LiInS2 in R3m was studied in DFT-PBE, where its conduction-band effective mass equals 0.19 m_0. Within DFT-PBEsol, ordered Ta1.5Nb0.5Se5 in Pm, #6 is found to have a density of states N(E) averaged over approximately EF ± 0.4 eV of 0.471 states/eV per atom. Zr2CN in Imma, #74 was studied in DFT (LDA), where its density of states N(E) averaged over approximately EF ± 0.4 eV equals 0.249 states/eV per atom. Ca3SnCl8 in P3m1, #156 was studied in vdW-DF-cx, where its harmonic mean of the directional hole effective masses equals 4.193 m_0. AuAgMg2 in Fm-3m, #225 was studied in DFT-PBEsol (remark: without LO-TO splitting), where its highest Γ-point phonon frequency equals 258 cm-1. Within PET-OMat-S (machine-learned potential), O3-NaRhO2 in R-3m, #166 (-0.75% biaxial strain in the (0001) plane) is found to have an atomic volume of 11.0 Å³ per atom. Measurements on unstrained NaRhO2 (R-3m) find a volume of 10.75 Å³/atom (diffraction). HfNbSiGeO8 in Cm, #8 was studied in MACE-MPA-0 (machine-learned potential), where its atomic volume equals 11.9 Å³ per atom. Within DFT-HSE06, ordered Ge0.25Si0.75O2 in P2/m, #10 is found to have a calculated smallest valence-to-conduction band gap at the same k-point of 5.781 eV. Within PBEsol+SOC, AlB2-type hafnium diboride in P6/mmm, #191 is found to have a density of states N(E) averaged over approximately EF ± 0.2 eV of 0.099 states/eV per atom. AlPS4 in P-42c (+2% biaxial strain in the (001) plane) was studied in PET-MAD-S 1.6+D3(BJ) (machine-learned potential), where its strain-induced change in total energy equals 3.674 meV atom⁻¹ and its mean biaxial stress (tension positive) equals 1.193 GPa. Within DFT-PBE, silver ferrite in Cmcm, #63 (+3% uniaxial strain along [100], other dimensions held) is found to have a highest Γ-point phonon frequency of the simulation cell of 572.2 cm-1, a maximum site-projected spin moment of 3.655 μB and a strain-induced change in total energy of 5.878 meV atom⁻¹. Within PET-MAD-S 1.6 (machine-learned potential), ordered GaSb0.8As0.2 in I-4m2, #119 is found to have a softest optical mode frequency at q = 0 (negative if unstable) of 49.78 cm-1. Ta5Ge3 in I4/mcm, #140 was studied in DFT-PBE, where its density of states N(E) averaged over approximately EF ± 0.4 eV equals 0.505 states/eV per atom. ordered Cd0.5Zn0.5Se in P3m1, #156 (+0.5% biaxial strain in the (0001) plane) was studied in Stillinger-Weber (force field), where its strain-induced change in total energy equals 0.513 meV atom⁻¹ and its mean biaxial stress (tension positive) equals 0.648 GPa. ordered Sn0.25Ge1.75Pb in Cm, #8 was studied in DFT-PBEsol, where its atomic volume equals 29.4 Å³ per atom. KZnBi in P4/nmm, #129 was studied in DFT-PBEsol, where its formation energy equals -0.25 eV atom⁻¹. Within DFT-PBEsol, VMoN2 in P-6m2, #187 (+2% biaxial strain in the (0001) plane, other dimensions held) is found to have an average distance from each atom to its closest neighbor of 2.112 angstrom, a minimum first-shell distance around N of 2.075 angstrom and a longest N bond length in the first coordination shell of 2.184 angstrom. Within BLYP, ordered Sn0.5Si0.5O2 in P2, #3 is found to have an atomic volume of 17.9 Å³ per atom. ordered SnS0.25Se1.75 in C2, #5 was studied in DFT-r2SCAN, where its crystallographic density Dx equals 4.570 g/cm3, its average distance from each atom to its closest neighbor equals 2.515 angstrom, its a equals 12.01 angstrom, its unit-cell parameter b equals 6.104 angstrom, its length of lattice vector c equals 12.09 angstrom and its conventional unit cell angle β equals 119.6 °. Cd4Sn2S4TeSe in Amm2, #38 (on the lattice of Pb4Sn2S4TeSe) was studied in DFT-PBE, where its average distance from each atom to its closest neighbor equals 2.695 angstrom and its avg. 1NN shell distance (Cd site) equals 3.066 angstrom. Within DFT-PBE, MgInAlO4 in R3m, #160 (-1% uniaxial strain along [1-100]) (remark: doubtful) is found to have a harmonic mean of the directional hole effective masses of 2.600 m_0. Within GFN1-xTB (tight binding), a freestanding sheet of NbWS4 (+1.6% biaxial strain in its plane) is found to have a softest optical mode frequency at q = 0 (negative if unstable) of 102.9 cm-1. Rb4GaVF12 in P-3m1, #164 (-1.5% uniaxial strain along [0001]) was studied in DFT-PBEsol (remark: doubtful), where its relative permittivity εr (electronic contribution, averaged over directions) equals 2.303. Within DFT (LDA), wurtzite aluminum antimonide in P63mc, #186 (+0.75% biaxial strain in the (0001) plane) (remark: doubtful) is found to have a relative permittivity εr (electronic contribution, averaged over directions) of 11.69. Measurements on unstrained AlSb (zincblende, F-43m) find an electronic permittivity of 10.24 (from refractive index).